Simulation summary

Measurements on PbHfS3 (Pnma) find a volume of 23.40 Å³/atom (diffraction). At the hybrid DFT (HSE06) level, PbHfS3 (space group Pm-3m) shows a cell volume per atom of 24 Å³/atom.
At the hybrid DFT (HSE06) level, Zr5Ru4In (space group P4/mmm) (-1.2% uniaxial strain along [100]) shows a cell volume per atom of 18 Å³/atom.
In experiments on ZnGeN2 (Pna21), the volume is 11.40 Å³/atom (diffraction). At the SevenNet-l3i5+D3(BJ) (machine-learned potential) level, beta-NaFeO2-type zinc germanium dinitride shows a cell volume per atom of 11 Å³/atom.
According to DFT-PBEsol, InMgSb (space group R3m) (-1.2% biaxial strain in the (0001) plane) has a cell volume per atom of 27 Å³/atom.
According to MACE-MPA-0 (machine-learned potential), SnHg<sub>2</sub>STe<sub>2</sub> (space group C2/m) has a cell volume per atom of 29 Å³/atom.
At the DFT (LDA) level, LiIn3P2Te2 (space group P-4m2) shows a cell volume per atom of 28 Å³/atom.
At the hybrid DFT (HSE06) level, calcium squarate (space group I4<sub>1</sub>/amd) shows a cell volume per atom of 14 Å³/atom.
In experiments on unstrained SnTe (Fm-3m), the volume is 31.11 Å³/atom (diffraction). At the rev-vdW-DF2 level, stannous telluride (space group Pnma) (uniaxial [010] strain of -0.5%) shows a cell volume per atom of 32 Å³/atom.
According to r²SCAN+D3(BJ), AgIrS2 (space group P-3m1) has a cell volume per atom of 17 Å³/atom.
According to DFT (r2SCAN), La3MnAlS7 (space group No. 173) (spins ferromagnetic) has a cell volume per atom of 23 Å³/atom.
At the MACE-MPA-0 (machine-learned potential) level, HfZr<sub>3</sub>SnO<sub>10</sub> (space group R3m) shows a cell volume per atom of 11 Å³/atom.
At the DFT (r2SCAN) level, Sr4PbS5 (space group I4/mmm) shows a cell volume per atom of 27 Å³/atom.
According to rev-vdW-DF2, CuAg3Mo2Te8 (space group F222) (+2% biaxial strain in the (010) plane) has a cell volume per atom of 31 Å³/atom.
According to DFT (LDA), W2RuPt2Si4 (space group P3m1) has a cell volume per atom of 16 Å³/atom.
According to rev-vdW-DF2, Sb4S3 (space group R-3m) (+2% biaxial strain in the (0001) plane) has a cell volume per atom of 26 Å³/atom.
According to SevenNet-l3i5 (machine-learned potential), Ba2Mg6Si2Ge (space group Cm) has a cell volume per atom of 27 Å³/atom.